First-principles data

Within PET-OMat-S (machine-learned potential), Ba2CaNbS6 (C2/m) is found to have an atomic volume of 26.3 Å³ per atom.

Within DFT (PBEsol), GdNaS2 (R-3m) is found to have a total magnetic moment per atom of 1.75 Bohr magnetons per atom. Experimentally, GdNaS2 (R-3m) has a saturation moment per atom of 1.8 μB (powder, 0.5 K, SQUID magnetometry).

manganese silicon telluride (Mn3Si2Te6) (P-31c) (at p = 3 GPa) was studied in HSE06 hybrid DFT (remark: not the ground state), where its total magnetic moment per atom equals 1.29 Bohr magnetons per atom.

SrAuAs (P-6m2) was studied in DFT (PBEsol), where its atomic volume equals 24.3 Å³ per atom.